Computed values

Sc3RuAg2 (P4/mmm, tetragonal) was studied in WC, where its mean atomic volume equals 18.2 Å^3/atom.
Within PET-MAD-S 1.6 (machine-learned potential), chalcopyrite copper gallium disulfide is found to have a mean atomic volume of 18.6 Å^3/atom. Measurements on it find a volume of 18.75 Å³/atom (diffraction).
PtNiSi (P3m1) (+1.2% uniaxial strain along [1-100]) was studied in r2SCAN meta-GGA, where its mean atomic volume equals 13.5 Å^3/atom.
Within GGA-PBEsol, MgLa3Y2 (P4/mmm, tetragonal) ([110] axis strained uniaxially by +1.5%) is found to have a mean atomic volume of 32.1 Å^3/atom.
BaCaZn2Cd2 (P-3m1, trigonal) was studied in HSE06 hybrid DFT, where its mean atomic volume equals 28.2 Å^3/atom.
In4P3Sb (R3m, rhombohedral) was studied in rev-vdW-DF2, where its mean atomic volume equals 28.8 Å^3/atom.
Within r2SCAN meta-GGA, trichromium silicide (Cr3Si) (Fm-3m, cubic) ([001] axis strained uniaxially by +0.8%) (remark: doubtful) is found to have a mean atomic volume of 12.1 Å^3/atom. In experiments on unstrained Cr3Si (Pm-3n), the volume is 11.81 Å³/atom (diffraction).
V3Re2WP6 (P-31m, trigonal) was studied in SOGGA, where its mean atomic volume equals 13.2 Å^3/atom.